CsRbPb₂I₆ (Fm3̄m, #225) by HSE → theoretical minimum vertical gap between the valence and conduction bands 1.76 eV
NaSbSe₂ (Cc, #9) by HSE → theoretical minimum vertical gap between the valence and conduction bands 1.46 eV; vs measured: NaSbSe2 (Fm-3m): band gap 1.3 eV (298 K, approximate)
NaAuF₄ (I4/mcm, #140) by HSE → theoretical minimum vertical gap between the valence and conduction bands 4.45 eV, theoretical density 5.70 g/cm3, energy above the lowest-energy combination of other phases -85 meV per atom; vs measured: density 5.88 g/cm³ (KBrF4 type, powder, X-ray density)
TlLaTe2 (P63/mmc) by HSE → theoretical minimum vertical gap between the valence and conduction bands 2.47 eV
Ba₂SrCaO₄ (P3̄m1, #164) by HSEsol → theoretical minimum vertical gap between the valence and conduction bands 4.38 eV, theoretical density 5.61 g/cm3, energy above the lowest-energy combination of other phases 46 meV per atom
arsenopyrite-type FeAsSe by HSE → theoretical minimum vertical gap between the valence and conduction bands 1.30 eV; vs measured: band gap 0.6 eV (Arrhenius slope of resistivity)
LiLaS2 (P3m1) by r²SCAN → theoretical minimum vertical gap between the valence and conduction bands 3.51 eV
Bi₆O₇Se₂ (C2, #5) by HSE → theoretical minimum vertical gap between the valence and conduction bands 2.19 eV
HfTi₂N₃Cl₃ (Aea2, #41) by HSE → theoretical minimum vertical gap between the valence and conduction bands 2.02 eV
Tl₂CdF₄ (Pbam, #55) by HSE → theoretical minimum vertical gap between the valence and conduction bands 3.18 eV
HgAu2S2 (C2/c) by HSE → theoretical minimum vertical gap between the valence and conduction bands 2.82 eV
RbLiWO₄ (I4̄, #82) by GGA-PBE → theoretical minimum vertical gap between the valence and conduction bands 4.80 eV
CoCrF₆ (P2₁/c, #14) by r2SCAN+U → theoretical minimum vertical gap between the valence and conduction bands 1.13 eV
Na₃VO₄ (Pmn2₁, #31) by r2SCAN+U → theoretical minimum vertical gap between the valence and conduction bands 4.57 eV
KLaPdO₃ (C2/m, #12) by HSE → theoretical minimum vertical gap between the valence and conduction bands 2.56 eV
Tl₂HgHfS₄ (I4̄2m, #121) by HSE → theoretical minimum vertical gap between the valence and conduction bands 2.17 eV
SbAs₃Se₆ (P2₁, #4) by r2SCAN+rVV10 → theoretical minimum vertical gap between the valence and conduction bands 0.95 eV
Al₂SnAs₂Se (R3m, #160) by HSE → theoretical minimum vertical gap between the valence and conduction bands 1.26 eV
TlPaS₃ (Pnma, #62) by HSE → theoretical minimum vertical gap between the valence and conduction bands 2.15 eV
Pb₂ZnF₆ (Cmce, #64) by HSE → theoretical minimum vertical gap between the valence and conduction bands 6.09 eV
GeH₃AsO₆ (P1, #1) by r2SCAN+rVV10 → theoretical minimum vertical gap between the valence and conduction bands 4.36 eV
PbIr₂Se₄ (C2/m, #12) by r2SCAN+rVV10 → theoretical minimum vertical gap between the valence and conduction bands 0.44 eV
BeAlBO₄ (R3, #146) by HSE → theoretical minimum vertical gap between the valence and conduction bands 7.80 eV, theoretical density 3.08 g/cm3, energy above the lowest-energy combination of other phases 33 meV per atom
RbLuW₂O₈ (Pbcn, #60) by r2SCANh → theoretical minimum vertical gap between the valence and conduction bands 5.57 eV, theoretical band gap including spin-orbit coupling 5.54 eV, theoretical density 6.54 g/cm3, energy above the lowest-energy combination of other phases 18 meV per atom
Bi₂ScGaO₆ (R3, #146) by HSE → theoretical minimum vertical gap between the valence and conduction bands 4.20 eV
B-Ta₂O₅ by GGA-PBE → theoretical minimum vertical gap between the valence and conduction bands 3.29 eV; vs measured: Ta2O5 (Amm2): band gap 4.0 eV (powder, diffuse reflectance)
CsMg₄P₃ (R3̄m, #166) by HSEsol → theoretical minimum vertical gap between the valence and conduction bands 2.07 eV, theoretical density 2.75 g/cm3, energy above the lowest-energy combination of other phases 31 meV per atom
BaSrHf₂Te₆ (Pmn2₁, #31) by HSE → theoretical minimum vertical gap between the valence and conduction bands 0.95 eV
NaTaSe2 (P63/mmc) by HSE → theoretical minimum vertical gap between the valence and conduction bands 1.65 eV
CuGaBr4 (P-42c) by HSE → theoretical minimum vertical gap between the valence and conduction bands 2.97 eV
irarsite (IrAsS) (P2₁3, #198) by HSE → theoretical minimum vertical gap between the valence and conduction bands 2.86 eV
SnCl2 (Cm) by HSE → theoretical minimum vertical gap between the valence and conduction bands 3.85 eV; vs measured: SnCl2 (Pnma): band gap 3.9 eV (300 K, diffuse reflectance)